First-principles data

crystal, space group, system, theory, remark, result, expt.
NaIF2, R-3m, -, MS2, doubtful: it includes the strain energy of another functional's geometry, formation enthalpy -1.64 eV per atom, -
Fe2CoPtNi4, Pmmm, -, PBEsol, -, volume 11.3 Å^3/atom, -
In3GaAl2N6, P3m1, +1.6% uniaxial strain along [11-20], PBE, -, volume 13.6 Å^3/atom, -
W3ReSe8, P-6m2, -0.8% uniaxial strain along [11-20], LDA, -, electronic density of states near the Fermi level (within about 0.4 eV) 0.249 states/eV per atom; highest spin magnetic moment among all atomic sites 0.000 Bohr magnetons, -
BaAgBi, P63/mmc, at 1 GPa, WC, -, volume 30.9 Å^3/atom, "BaAgBi (P63/mmc) at ambient pressure: volume = 32.17 Å³/atom (293 K, diffraction)"
AlBAs2, P3m1, -, r2SCAN, -, formation enthalpy -0.12 eV per atom, -
MgCd2Zn3O6, P3m1, -, PET-OMat-S (machine-learned potential), -, lowest zone-center optical phonon frequency (negative if imaginary) 37.76 cm⁻¹, -
YIn4N5, I4/m, -0.75% biaxial strain in the (001) plane, r2SCAN, -, unit cell dimension a 7.349 Å; c-axis lattice parameter 4.808 Å; density 7.907 g/cm³; average nearest-neighbor distance 2.274 Å; minimum first-shell coordination distance d_min of In 2.254 Å; longest center-to-vertex distance in the In coordination polyhedron 2.405 Å, -
GeSi6, R3m, -1% biaxial strain in the (0001) plane, Tersoff (force field), -, volume 20.1 Å^3/atom, -
Sb2SeTe2, -, two-dimensional crystal, PET-MAD-S 1.6+D3(BJ) (machine-learned potential), without LO-TO splitting, highest Γ-point phonon frequency 193 cm⁻¹, -
Ga2ScInO6, R3, -2% biaxial strain in the (0001) plane, PBEsol, -, elastic strain energy 10.76 meV/atom; average in-plane stress (tensile positive) -8.064 GPa, -
In2GaAlP2As2, Cm, -, PBE, -, volume 25.0 Å^3/atom, -
ZnBe2N2, P-3m1, -, HSE06@PBE, -, computed band-gap energy 4.69 eV, -
Ga6P3As2Sb, Cm, +2% biaxial strain in the (010) plane, PBEsol, -, volume 22.9 Å^3/atom, -
Sn4GeC3, P-43m, -, PET-OMAD-S (machine-learned potential), -, compression modulus 99 GPa, -
BaSrHf2O6, P4/mmm, -1.2% uniaxial strain along [110], PBEsol, -, mean ε_trans 0.235 %, -